Simulation summary

We ran HSE06 on a (11-20)-oriented surface of lithium calcium gallium arsenide LiCaGaAs2 (P3m1, #156) (8.3 Å film) and found that its computed band gap is 1.3 eV.
When a (110)-oriented surface of zinc-blende CdTe (7.0 Å film) is calculated with HSE06@PBE, the computed band gap is 2.1 eV. Experiment gives bulk CdTe (F-43m) a band gap of 1.5 eV (bulk).
When a (100)-oriented surface of ordered Ba0.5Sr0.5Si2 (I-4m2, #119) (6.7 Å film) is calculated with PBEsol, the computed band gap is 0.0 eV.
We ran PBEsol on the gallium aluminum oxide GaAlO3 (Pmn21, #31) and found that its computed band gap is 2.5 eV. When GaAlO3 (alloy, R-3c) is measured, the band gap is 6.45 eV (film, XPS energy-loss onset).
We ran LDA on a sheet of Bi2InSbTe6 (Cm) (2 layers) and found that its computed band gap is 0.3 eV.
We ran PBE+D3(BJ) on ordered Ga0.5Al0.5N (P4/mmm, #123) and found that its computed band gap is 1.1 eV.
We ran r2SCAN+rVV10 on a sheet of GeSb2SeTe3 (R3m) (1 layer) (remark: doubtful: the k-points may have missed a band edge, or a crossing of bands) and found that its computed band gap is 0.8 eV.
We ran r2SCAN on Cd3SSe2 (Immm, #71) (remark: doubtful: the gap is so narrow that the bands may be crossed or inverted) and found that its computed band gap is 0.1 eV.
We ran PBEsol on a (010)-oriented surface of indium selenide InSe (Pnnm, #58) (16.6 Å film) and found that its computed band gap is 0.0 eV. In the lab, bulk InSe (γ, R3m) shows a band gap of 1.29 eV.
When a (001)-oriented surface of rock-salt BaSe (Fm-3m, #225) (16.4 Å film) is calculated with HSE06@PBE, the computed band gap is 2.7 eV. In experiments on bulk BaSe (Fm-3m), the band gap is 3.7 eV.
When a sheet of rhombohedral Sb2Se3 (R-3m) (2 layers) is calculated with r2SCAN+D4, the computed band gap is 0.4 eV. In experiments on bulk Sb2Se3 (phase not stated), the band gap is 1.2 eV (direct, approximate).
We ran HSE06@PBE on a (110)-oriented surface of ordered AlP0.5As0.5 (Pmn21, #31) (3.4 Å film) and found that its computed band gap is 3.5 eV.